First-principles data

1. CrNb3Ti2N6 (space group #156), -1% [11-20] uniaxial strain: DFT-PBEsol avg. transverse strain εT 0.308 %
2. zincblende mercuric selenide (space group #216), P = 1 GPa: PBE+D3 V/N 29.1 Å^3/atom [experiment: HgSe (F-43m) at ambient pressure: volume = 27.98 Å³/atom (diffraction)]